Task: estimate the PET-OMAD-S (machine-learned potential) result for CuPt-ordered AlGaAs2 in R3m (remark: without LO-TO splitting).
Answer: highest Γ-point phonon frequency 350 cm^-1

Measurements on LiInSe2 (orthorhombic, Pna21) find a band gap of 2.86 eV (direct).
Q: What does r2SCAN give for LiInSe2 (lithium indium diselenide) in P4/mmm?
A: The computed energy gap is 0.0 eV.

Task: estimate the r2SCAN result for SnGeS2 in R-3m.
Answer: ΔEf -0.3 eV atom⁻¹

In experiments on NiSi (Pmmn), a = 3.021 Å (synchrotron powder XRD, on the paper's own axes). In experiments on unstrained NiSi (B31 (MnP type), Pnma), the density is 5.86 g/cm³.
Q: What does PBEsol give for NiSi (nickel monosilicide) in Pmmn (+1.2% uniaxial deformation along [010])?
A: The lattice parameter a is 2.924 Å, the unit-cell edge length b is 3.311 Å, the lattice constant c is 4.676 Å, the D_calc is 6.368 g/cm3, the mean nearest-neighbour (NN) spacing is 2.332 Å and the shortest Si nearest-neighbour distance is 2.332 Å.